We ran HSE on ordered InP0.75As0.25 (space group P3m1) and found that its theoretical minimum direct band gap is 1.050 eV.
When TlLiK2I4 (space group P2/m) is calculated with sX-LDA, the theoretical minimum direct band gap is 3.700 eV.
We ran HSE on ordered Hg0.4Cd0.6S0.8Se0.2 (space group R3m) (+2% biaxial strain in the (0001) plane) and found that its theoretical minimum direct band gap is 0.770 eV, its total energy per atom referenced to zero strain is 6.247 meV atom⁻¹ and its average of the two in-plane principal stresses (tension taken as positive) is 1.876 GPa.
When Rb2PbSe2O8 (space group R-3m) (on the lattice of K2PbSe2O8) is calculated with WC, the theoretical minimum direct band gap is 4.188 eV.
When ZnMg2C3N6 (space group C2/m) is calculated with HSE, the theoretical minimum direct band gap is 4.645 eV.
We ran MVS on RbNaMgO2 (space group C2/c) (at 5 GPa) and found that its theoretical minimum direct band gap is 4.295 eV.
We ran HSE on ordered Cd0.75Mg0.25S0.75Se0.25 (space group P3m1) and found that its theoretical minimum direct band gap is 2.059 eV.
We ran HSE on full-Heusler BiAuSr2 and found that its theoretical minimum direct band gap is 0.655 eV.
We ran r²SCAN on ordered Hg0.5Zn0.5Te (space group P-4m2) (+3% biaxial strain in the (001) plane, other dimensions held) and found that its theoretical minimum direct band gap is 0.296 eV.
When Al2GeS (space group I-42d) is calculated with AM05, the theoretical minimum direct band gap is 1.483 eV.
When ordered Mg0.5Hg0.25Zn0.25Te (space group Pmm2) is calculated with B1WC, the theoretical minimum direct band gap is 1.890 eV.
We ran WC on ordered AlP0.75As0.25 (space group R3m) (-1% biaxial strain in the (0001) plane) and found that its theoretical minimum direct band gap is 2.081 eV.
We ran HSE on ordered CsK1.5Na0.5H2Br (space group Amm2) and found that its theoretical minimum direct band gap is 3.473 eV.
We ran r²SCAN on ordered CuAl0.5Ga0.5S2 (space group I-4) and found that its theoretical minimum direct band gap is 1.707 eV.
We ran HSE on AlGa2N3 (space group I-4m2) (-0.75% biaxial strain in the (110) plane) and found that its theoretical minimum direct band gap is 3.788 eV. In the lab, AlGa2N3 (alloy, P63mc) shows a band gap of 4.09 eV (film, photoluminescence peak).
We ran HSE on Bi2MgSrNa2 (space group P-4m2) and found that its theoretical minimum direct band gap is 0.672 eV.
When TaBiO4 (space group Cmc21) is calculated with r²SCAN, the theoretical minimum direct band gap is 3.590 eV. Experiment gives TaBiO4 (P-1) a band gap of 3.06 eV (powder, UV-vis diffuse reflectance).
When ZnSiN2 (space group R3m) is calculated with HSE, the theoretical minimum direct band gap is 2.019 eV.
We ran GGA-PBEsol on Al3P2As (space group I-4m2) (+3% biaxial strain in the (001) plane, other dimensions held) and found that its theoretical minimum direct band gap is 1.772 eV.
When 2H-WSe2 (space group P63/mmc) (+4.5% shear strain between [11-20] and [0001]) is calculated with GFN1-xTB (tight binding) (remark: doubtful: it relaxed to a cell whose proportions differ from the given one's by over 8%), the theoretical minimum direct band gap is 1.965 eV. In experiments on unstrained WSe2 (P63/mmc), the smallest direct gap is 1.69 eV (0 K, reflectance of the A exciton).
We ran HSE on SrCd3O4 (space group Pm-3m) (on the lattice of Cd3HgO4) and found that its theoretical minimum direct band gap is 1.869 eV.
We ran WC on cooperite (PtS) (-1.5% uniaxial strain along [100], other dimensions held) and found that its theoretical minimum direct band gap is 0.394 eV. When unstrained PtS (P42/mmc) is measured, the optical gap is 1.4 eV (at an unstated temperature, by diffuse reflectance).
We ran ωB97X on ordered GaP0.25As0.75 (space group I-42m) and found that its theoretical minimum direct band gap is 5.685 eV. As measured, GaP0.25As0.75 (alloy, F-43m) has a band gap of 1.72 eV (film, photoluminescence).
We ran TASK on ordered Mg0.25Zn0.75O (space group Cmmm) (-2.4% uniaxial strain along [100], other dimensions held) and found that its theoretical minimum direct band gap is 3.045 eV. As measured, Mg0.25Zn0.75O (alloy, P63mc) has a band gap of 3.83 eV (film, optical absorption).